formula	space group	case	functional	remark	result	experiment
TaNbTiSi6	P2, No. 3	-	DFT (r2SCAN)	-	resistivity ρ at 300 K 15.5 μΩ·cm	-
Cu2TeBr6	R-3, No. 148	+2.4% uniaxial strain along [1-100]	rev-vdW-DF2	-	ΔE vs. the undeformed cell 1.462 meV per atom; uniaxial stress (tension positive) 0.689 GPa	-
Ga2AsSb	Pmm2	-	hybrid DFT (HSE06)	-	calculated Eg 0.54 eV	GaAs0.5Sb0.5 (alloy, F-43m): band gap = 0.81 eV
DyCoSi3	I4mm, No. 107	on the lattice of DyIrSi3	DFT-PBEsol	-	average nearest-neighbour interatomic distance 2.416 angstrom; average Co-site bond length (5 nearest neighbors) 2.276 angstrom	-
Ba2MgTeO6	Fm-3m, No. 225	-	hybrid DFT (HSE06)	-	volume per atom 13.4 Å^3/atom	-
La3As2S	Immm, No. 71	-	DFT (r2SCAN)	-	cell length a 4.319 angstrom; unit-cell edge length b 6.101 angstrom; lattice constant c 12.92 angstrom; calculated density 5.838 g/cm3; average nearest-neighbour interatomic distance 3.048 angstrom	-
MgCd3Hg2S6	P3m1, No. 156	+1.6% uniaxial strain along [11-20]	hybrid DFT (HSE06)	-	average lateral strain -0.572 %	-
In3Al3As5Sb	Cm, No. 8	-	DFT (r2SCAN)	-	ΔEf -0.45 eV/atom	-
LaNi2P2	I4/mmm, No. 139	on the lattice of ZrNi2P2	SCAN	-	density of electronic states g(E) within roughly 0.2 eV on either side of the Fermi level 0.273 states/eV per atom	-
TiRh2NiB	P4/mmm, No. 123	-	hybrid DFT (HSE06)	-	volume per atom 12.5 Å^3/atom	-
Ga3AlN3Sb	Amm2	-	DFT-PBEsol	-	density of electronic states g(E) within roughly 0.2 eV on either side of the Fermi level 0.156 states/eV per atom; arithmetic mean of the Voigt and Reuss shear moduli 52.97 GPa; Young's modulus (Voigt–Reuss–Hill average) 136.2 GPa; Poisson's ratio (Voigt–Reuss–Hill average) 0.286; longitudinal sound speed in the polycrystalline material 5.569 km s⁻¹; speed of sound (shear waves, polycrystal) 3.048 km s⁻¹	-
Hf2TiSe6	R-3, No. 148	+3% biaxial strain in the (0001) plane	r2SCAN+D3(BJ)	-	volume per atom 25.2 Å^3/atom	-
NbRh5	Cmmm, No. 65	+1.2% biaxial strain in the (001) plane	HISS	-	volume per atom 14.1 Å^3/atom	-
tetraarsenic pentasulfide	P2_1, No. 4	-	PET-OMAD-S+D3(BJ) (machine-learned potential)	-	volume per atom 21.8 Å^3/atom	As4S5 (P21/m): volume = 25.17 Å³/atom (diffraction)
ordered Mg0.5Cd2.5Ir2Ag	I4/mmm, No. 139	-	rev-vdW-DF2	doubtful: it includes the strain energy of another functional's geometry	enthalpy of mixing ΔH_mix from the P4/mmm end members Mg3Ir2Ag and Cd3Ir2Ag -9.028 meV per atom	-
Mg3Cu2Sn	P4/mmm	-	DFT-PBEsol	-	compression modulus 63 GPa	-
ThOHBr	R-3m, No. 166	-	SevenNet-0+D3(BJ) (machine-learned potential)	-	arithmetic mean of the Voigt and Reuss shear moduli 16.68 GPa; Young's modulus (Voigt–Reuss–Hill average) 45.35 GPa; C11 150.7 GPa; C12 48.54 GPa; C13 17.71 GPa; C33 66.31 GPa	-
ordered TiPdGe0.5Si0.5	R3m, No. 160	+2.4% biaxial strain in the (0001) plane, other dimensions held	DFT (LDA)	-	calculated Eg 0.59 eV	-
ordered NaMg0.5Hg0.5F3	R3, No. 146	-	SCAN+rVV10	-	calculated Eg 3.46 eV	-
Sr2RuGa	R3m, No. 160	-	HSEsol	-	volume per atom 32.1 Å^3/atom	-
wurtzite cadmium selenide	P6_3mc, No. 186	-0.75% uniaxial strain along [11-20]	DFT (r2SCAN)	-	volume per atom 28.9 Å^3/atom	unstrained CdSe (P63mc): volume = 28.05 Å³/atom (diffraction)
NiPtCu8	P2/m, No. 10	-	hybrid DFT (HSE06)	-	volume per atom 12.2 Å^3/atom	-
ordered In0.5Ga0.25Al0.25Sb0.5P0.5	P1, No. 1	-	LC-ωPBE	-	calculated Eg 5.57 eV	-
Mg2YSi2	P4/mmm, No. 123	+1.6% biaxial strain in the (001) plane, other dimensions held	hybrid DFT (HSE06)	without LO-TO splitting	ω_max(Γ) 475 cm⁻¹	-